First-principles data

MgZn₃O₄ [P4̄3m] by HISS -> calculated band gap 4.02 eV [measured: MgZn3O4 (alloy, P63mc): band gap = 3.83 eV (film, optical absorption)]
Sc3AlN4 [C2/m], +1.5% biaxial strain in the (001) plane, other dimensions held by LAK -> calculated band gap 0.92 eV
RuRh2Pd [P4/mmm] by HSE06 -> calculated band gap 0.00 eV
Zn3Al2O6 [R3m] by RS-DDH -> calculated band gap 4.46 eV
Ti3Ru [Immm] by SCAN -> calculated band gap 0.00 eV
TlMgRhI₆ [P312] by r2SCAN+D3(BJ)-ATM+SOC -> calculated band gap 1.10 eV
La3AuGa2 [P4/mmm], -0.75% biaxial strain in the (001) plane by HSE06 -> calculated band gap 0.00 eV
LiSr₂NSe [P4/mmm], at the lattice parameters of LiSr₂NTe by HSE06 -> calculated band gap 1.12 eV